| Compound | Space group | Functional | Formation energy [eV/atom] | experiment |
|---|---|---|---|---|
| ThOS | #129 | rVV10 | -3.2 | - |
| AuI | P42/ncm | PBEsol | 0.0 | formation enthalpy = 0.2 kcal/mol (298 K) |
| Tl2SeO4 | Pnma | LAK | -1.0 | formation enthalpy = -151 kcal/mol (298 K) |
| Ti2SnC MAX phase | #194 | PBE+D3 | -0.8 | - |
| K2SO4 | Pnma | r2SCANh | -2.1 | formation enthalpy = -1438 kJ/mol |
| Cu2Sb | P4/nmm | HSE06 | 0.0 | formation enthalpy = -12 kJ/mol (thermochemical compilation) |
| defect chalcopyrite CdIn2Te4 | - | BEEF-vdW | -0.4 | - |
| elpasolite Cs2NaBiCl6 | - | RPBE | -1.6 | - |
| C15 ScIr2 | #227 | PBEsol | -0.7 | formation enthalpy = -198.9 kJ/mol, or -0.6872 eV/atom (powder, direct synthesis calorimetry) |
| epsilon-CoSi | - | r2SCAN+rVV10 | -0.5 | formation enthalpy = -100 kJ/mol (298 K) |
| PtSe2 | #164 | PBEsol | -0.4 | - |
| BaGa2Si2O8 | #15 | r2SCAN+rVV10 | -2.8 | - |
| B2 IrAl | Pm-3m | vdW-DF-cx | -0.9 | formation enthalpy = -185.5 kJ/mol (powder, direct synthesis calorimetry) |
| Heusler Ru2MnSi | Fm-3m | r2SCANh | -0.6 | - |
| marcasite FeTe2 | Pnnm | revPBE | -0.1 | formation enthalpy = -17.3 kcal/mol (ε, 298 K) |
| L12 FeNi3 | Pm-3m | PBE+D3 | -0.1 | - |
| hexagonal TiB2 | - | BLYP | -1.0 | formation enthalpy = -323.8 kJ/mol (298 K) |
| KBiSe2 | #166 | revTPSS | -0.8 | - |
| hemimorphite (Zn4Si2O7(OH)2·H2O) | - | RPBE | -1.6 | formation enthalpy = -3865 kJ/mol for Zn4Si2H4O10, or -2.003 eV/atom (298.15 K, melt solution calorimetry) |
| sylvanite AgAuTe4 | - | vdW-DF2 | -0.1 | - |
| chalcopyrite CdSiAs2 | I-42d | SCAN | -0.2 | formation enthalpy = -74.5 kJ/mol |
| TlAgSe2 | #162 | BEEF-vdW | 0.1 | - |
| NaGe3P3 | Pmc21 | LAK | -0.2 | - |
| γ′-Ni3Al | - | BEEF-vdW | -0.4 | formation enthalpy = -153.1 kJ/mol |
| K2Si2O5 | Cc | vdW-DF-cx | -2.6 | formation enthalpy = -2508.7 kJ/mol (monoclinic, 298 K) |
| B1 LiH | - | BLYP | -0.5 | formation enthalpy = -90.6 kJ/mol, or -0.47 eV/atom (298 K) |
| chalcopyrite AgFeSe2 | - | r2SCAN+D3 | -0.3 | - |
| D022 TaAl3 | I4/mmm | BEEF-vdW, with its ensemble's spread | -0.3 | formation enthalpy = -95.3 kJ/mol (298 K, Knudsen effusion mass spectrometry) |
| green phase BaTm2CuO5 | - | LDA | -3.1 | - |
| double perovskite Ca2AlTaO6 | - | r2SCAN+rVV10 | -3.4 | - |
| spinel CdCr2O4 | #227 | BLYP | -1.9 | - |
| A15 Nb3Ge | Pm-3n | MS2 | -0.4 | - |